Computed values

[HSE06] AgCdAsS4 (I-4), on the lattice of AgZnAsS4: computed band gap = 2.64 eV
[LDA] rubidium tetrabromopalladate(II) (I4/mmm): computed band gap = 1.28 eV
[GGA-PBEsol] LaAgZnAs2 (P3m1): computed band gap = 0.27 eV
[r²SCAN+D3(BJ)] BiSb3S4Te2 (Cm), +1% uniaxial strain along [010]: computed band gap = 0.79 eV
[DD-PBE0] A-lanthanum(III) oxide: computed band gap = 5.71 eV [expt.: band gap 6.0 eV (approximate)]
[PBEsol+DMFT] CoNiAgIr (Pmm2), -0.5% uniaxial strain along [010]: computed band gap = 0.00 eV
[r²SCAN+D3(BJ)] NbTi3Si2Ge2 (Pm): computed band gap = 0.00 eV
[HSE06] MgCdS2 (I-42d): computed band gap = 3.25 eV
[BEEF-vdW] HfMo3S6Te2 (P3m1): computed band gap = 0.00 eV
[HSE06] SrLi2SiTe4 (I-42m), +2.4% biaxial strain in the (001) plane, other dimensions held: computed band gap = 1.41 eV
[optB86b-vdW] Ac2Lu2Te5S (Cm): computed band gap = 0.15 eV
[r²SCAN+SOC] CdMgSSe (R3m): computed band gap = 1.62 eV
[HSE03] BaLaPt4 (F-43m), on the lattice of CaLaPt4: computed band gap = 0.00 eV
[MVS] alpha-AlF3 (R-3c): computed band gap = 9.56 eV [expt.: band gap 11.0 eV (approximate value)]
[GW (G₀W₀@PBEsol)] K4CdP2 (R-3m): computed band gap = 1.77 eV
[OFR2] Pb3Sn2SeTe4 (R-3m): computed band gap = 0.46 eV
[HSEsol+SOC] Rh2CuSn (Fm-3m), on the lattice of Rh2CuGe: computed band gap = 0.00 eV
[HSE06] InBiSe2 (R3m): computed band gap = 0.85 eV
[r²SCAN] Rb2K2HgP2 (R-3m): computed band gap = 1.12 eV
[LDA] w-boron monoarsenide, -4.5% uniaxial strain along [0001], other dimensions held: computed band gap = 0.83 eV [expt.: unstrained BAs (cubic (zinc blende), F-43m): band gap 1.82 eV (single crystal, 300 K, UV-visible absorption)]
[HISS] RuCo2Ga (Fm-3m), on the lattice of FeCo2Ga: computed band gap = 0.00 eV
[GGA-PBEsol] Mg2SnPbPAs3 (P1): computed band gap = 0.26 eV
[r²SCAN] Ba2N2Br (C2/c), -0.8% uniaxial strain along [100]: computed band gap = 0.00 eV
[vdW-DF2] BaSrPt2Ni2 (Imm2): computed band gap = 0.00 eV
[vdW-DF-cx] La2Au3Si (Pmm2): computed band gap = 0.00 eV
[HSE06+D3] H3S2 (P1): computed band gap = 5.20 eV
[WC] ReCoGe (P6_3/mmc): computed band gap = 0.00 eV
[PBEsol+SOC] CrSbF6 (R-3), +4.5% shear strain between [1-100] and [0001]: computed band gap = 1.44 eV
[HSE06] NaLiMg2B2N4 (C222): computed band gap = 3.39 eV
[HSEsol] Cu3Al (Pmm2): computed band gap = 0.00 eV
[WC] chalcopyrite CuInS2 (I-42d) (remark: doubtful: the gap is so narrow that the bands may be crossed or inverted): computed band gap = 0.14 eV [expt.: band gap 1.55 eV (chalcopyrite)]
[r²SCAN] MgSiO3 (Pm-3m): computed band gap = 3.55 eV [expt.: MgSiO3 (enstatite, Pbca): band gap 8.8 eV (300 K, normal-incidence specular reflectance)]